DFT results

La2Co2Al [P4/mbm, no. 127] | DFT (PBE) | calculated E_g sampled on the k-grid (possibly larger than the full-zone gap, set to 0 when less than 0.1 eV) 0.00 eV
Ta3Mo3Ga2C4 [P3m1, no. 156], with the lattice vectors of Ta3Mo3Al2C4 | DFT (PBEsol) | mean nearest-neighbour distance 2.247 Å | mean bond length between the Ga site and its 12 nearest neighbours 2.926 Å
PbSe2O5 (lead diselenite) [P21/c, no. 14] | r2SCAN meta-GGA | length of lattice vector a 4.569 Å | lattice parameter b 9.533 Å | cell length c 12.53 Å | volumetric mass density 5.794 g/cm3 | mean nearest-neighbour distance 1.800 Å | conventional unit-cell parameter β 110.8 degrees; vs experiment: a = 4.515 Å (295 K, diffraction structure determination, on the paper's own axes); PbSe2O5 (monoclinic): density 5.93 g/cm³ (X-ray diffraction)
La2Au4CdGe [R-3m, no. 166], +1.6% biaxial strain parallel to (10-10) | DFT (PBEsol) | mean atomic volume 22.4 Å³ per atom
Pt2Pd2GeSi3 [Pm, no. 6] | DFT-LDA | E_form -0.64 eV atom⁻¹
TaNbCo6 [P-6m2], +2.4% biaxial strain in the (0001) plane | DFT (PBE) | density of states within about 0.2 eV of the Fermi energy 1.027 states/eV per atom
Na2MoO4 (sodium molybdate) [Fd-3m, no. 227], under biaxial strain of +2% in the (001) plane, other dimensions fixed | CHGNet 0.3.0 (machine-learned potential) | E_strain 3.300 meV atom⁻¹ | average in-plane normal stress (+ tensile, − compressive) 1.744 GPa
CrFeNi2 [Pmmm], +1.6% biaxial strain in the (001) plane, other dimensions held | SevenNet-l3i5 (machine-learned potential) | E_strain 9.036 meV atom⁻¹ | average in-plane normal stress (+ tensile, − compressive) 7.970 GPa
triclinic CaGe2O5, ε_[010] = +1.5%, uniaxial | rigid-ion Morse (force field) (remark: doubtful) | E_strain 1.047 meV atom⁻¹ | applied uniaxial stress (σ > 0 for tension) 1.661 GPa
ZnNi2O4 [Imma, no. 74] | DFT (PBEsol) | mean atomic volume 9.7 Å³ per atom
Hf2S3Se [P3m1, no. 156], +2.25% shear deformation between [0001] and [11-20] | PBE+D3(BJ) | directional harmonic mean hole mass ⟨1/m_h*⟩⁻¹ 0.304 m_e | E_strain 0.306 meV atom⁻¹ | shear stress 0.193 GPa
alpha-iron phosphate | PET-OMat-S (machine-learned potential) (remark: not the ground state) | mean atomic volume 15.0 Å³ per atom; vs experiment: volume 13.66 Å³/atom (293 K, diffraction)
sylvite (potassium chloride) | GW (G0W0@LDA) | calculated band-gap energy 8.00 eV; vs experiment: band gap 8.5 eV (NaCl structure, approximate value)
delta1-molybdenum mononitride | DFT (PBE) (remark: without LO-TO splitting) | ω_max(Γ) 486 1/cm
Pt8GeSi7 [Pm, no. 6] | DFT-LDA | density of states within about 0.4 eV of the Fermi energy 0.256 states/eV per atom
Sb2SSeI2, 2D sheet, both in-plane lattice constants changed by +3% | r2SCAN+D3(BJ) (remark: doubtful) | directional harmonic mean hole mass ⟨1/m_h*⟩⁻¹ 3.364 m_e
In5YN6 [P31m] | r2SCAN meta-GGA (remark: doubtful) | directional harmonic mean hole mass ⟨1/m_h*⟩⁻¹ 0.402 m_e
TiVO4 [I-4m2] | PW91 (remark: doubtful: it includes the strain energy of another functional's geometry) | E_form -2.68 eV atom⁻¹
SbGaAs2 [P-4m2, no. 115] | r2SCAN meta-GGA | mean atomic volume 27.9 Å³ per atom
InGa4AlP6 [P3m1, no. 156] | DFT (PBEsol) | E_form -0.37 eV atom⁻¹
Pt2CuZn [Fm-3m, no. 225] | PET-MAD-S 1.6 (machine-learned potential) | E_form -0.42 eV atom⁻¹
MgZnGe2O6 [R3, no. 146] | SevenNet-l3i5 (machine-learned potential) | K_0 161 GPa
NiMn [R-3m], +3% biaxial strain in the (0001) plane, other dimensions held | DFT-LDA | density of states within about 0.2 eV of the Fermi energy 1.762 states/eV per atom | ⟨v_F⟩ 2.688 10⁵ m/s | E_strain 38.25 meV atom⁻¹ | average in-plane normal stress (+ tensile, − compressive) 18.78 GPa
Sn2CO6 [C222, no. 21], at p = 12 GPa | DFT (PBE) | maximum distance from C to its first-shell neighbors 1.375 Å | volume change -20.67 %
Ni4GeSi3 [P21] | GFN1-xTB (tight binding) (remark: doubtful: it relaxed to a cell whose proportions differ from the given one's by over 8%) | K_0 89 GPa
MgZn4CdTe6 [C2, no. 5] | MACE-MPA-0 (machine-learned potential) | lowest ω_opt(Γ) (< 0 if imaginary) 43.00 1/cm
δ-titanium nitride, ε_[001] = -2%, uniaxial | DFT (PBEsol) | mean atomic volume 9.2 Å³ per atom; vs experiment: unstrained TiN (Fm-3m): volume 9.49 Å³/atom (diffraction)
Cs3TlCl6 [Fm-3m, no. 225] | PBE+D3(BJ) | E_form -1.61 eV atom⁻¹
In2AlGaO6 [R3, no. 146] | MACE-MPA-0 (machine-learned potential) | lowest ω_opt(Γ) (< 0 if imaginary) 134.2 1/cm
Zn2SeTe [R3m], +1% uniaxial strain along [0001] | DFT (PBEsol) | mean transverse strain ε_trans -0.245 %
TiTaNb2Ir8 [R3m, no. 160] | r2SCAN meta-GGA | density of states within about 0.4 eV of the Fermi energy 0.970 states/eV per atom
β-titanium | RPBE | mean atomic volume 17.7 Å³ per atom; vs experiment: volume 17.68 Å³/atom (298 K, diffraction)